First-principles data

We ran PBEsol on rutile RuO2 and found that its volume is 10.3 Å³ per atom. In experiments on RuO2 (P42/mnm), the volume is 10.45 Å³/atom (diffraction).
When DyVO4 (space group I41/a) is calculated with r2SCAN, the volume is 11.8 Å³ per atom. Experiment gives DyVO4 (I41/amd) a volume of 13.34 Å³/atom (diffraction).
We ran r2SCAN on La2Ru2Ga (space group C2/c) and found that its volume is 22.1 Å³ per atom.
When Ti2Ni2Al (space group P4/mbm) is calculated with SevenNet-l3i5 (machine-learned potential), the volume is 13.9 Å³ per atom.